DFT results

Q: What does DFT-r2SCAN give for ScTiW (space group Imma)?
A: The density of states within about 0.2 eV of the Fermi energy is 1.920 states/eV per atom, the Drude ħω_p (rms average over x, y and z) is 3.601 eV and the ρ × λ (directional average) is 8.957 10⁻¹⁶ Ω m².

Task: estimate the r²SCAN+D3(BJ)-ATM result for InGaB₂N₄ (space group Amm2) (+3.6% [010] uniaxial strain, lateral dimensions fixed).
Answer: computed smallest direct gap 2.020 eV

Task: estimate the DFT-PBEsol result for CaWF₆ (space group P312).
Answer: ΔHf -2.84 eV atom⁻¹

Task: estimate the r²SCAN+D3(BJ) result for RbTaSCl₄ (space group C2) (remark: doubtful).
Answer: harmonic average of the effective mass of holes over crystal directions 3.065 mₑ

Q: What does vdW-DF3-opt2 give for Ta₂Ni₂Ga (space group Cmmm)?
A: The density of states within about 0.2 eV of the Fermi energy is 0.639 states/eV per atom.

Q: What does PET-OMat-S (machine-learned potential) give for TiRu2PtAl2 (space group Cmmm) (remark: without LO-TO splitting)?
A: The maximum zone-center phonon frequency (no LO-TO splitting) is 336 cm⁻¹.

Q: What does PET-OMat-S+D3(BJ) (machine-learned potential) give for Cu₂ZnI₃Cl (space group Cm)?
A: The average volume per atom is 27.7 Å3/atom.

Q: What does vdW-DF3-opt1 give for Na₂LiRhH₆ (space group Fm-3m)?
A: The Voigt–Reuss–Hill shear modulus is 34.40 GPa, the Young's modulus (Voigt–Reuss–Hill average) is 81.62 GPa, the elastic modulus C11 is 83.61 GPa, the elastic modulus C12 is 23.23 GPa, the elastic modulus C44 is 37.53 GPa and the Poisson's ratio (Hill) is 0.186.

Q: What does DFT-PBEsol give for MgHfCuZn (space group F-43m)?
A: The ΘD (elastic) is 332.8 K.

Task: estimate the DFT-HSE06 result for In₂SnGeS₄ (space group P2/m).
Answer: lowest zone-centre optic mode frequency (negative when imaginary) -43.69 cm⁻¹

Q: What does DFT-PBEsol give for KSnH (space group Ama2) (remark: without LO-TO splitting)?
A: The maximum zone-center phonon frequency (no LO-TO splitting) is 1465 cm⁻¹.

Q: What does PET-OMAD-S (machine-learned potential) give for Ga₄PAsSb₂ (space group Amm2)?
A: The average volume per atom is 24.7 Å3/atom.

Q: What does DFT-r2SCAN give for Ca₄ZnSe₅ (space group R-3m)?
A: The theoretical density is 4.196 g/cm3, the average nearest-neighbor distance is 2.888 Å, the cell parameter a is 4.112 Å, the lattice constant c is 50.30 Å and the mean Ca-site bond distance (CN = 6) is 2.946 Å.

Task: estimate the TASK result for NaCuS (space group P6₃/mmc).
Answer: conduction-band effective mass 0.23 mₑ

Q: What does DFT-r2SCAN give for SrCuO2 (space group Cmcm) (remark: without LO-TO splitting)?
A: The maximum zone-center phonon frequency (no LO-TO splitting) is 578 cm⁻¹.
Measurements on it find a highest zone-centre phonon of 580 cm⁻¹ (single crystal, polarized far-infrared reflectivity fit).

Task: estimate the vdW-DF-cx result for K4ZnSb2 (space group R-3m) (-2% biaxial strain in the (10-10) plane).
Answer: average volume per atom 40.9 Å3/atom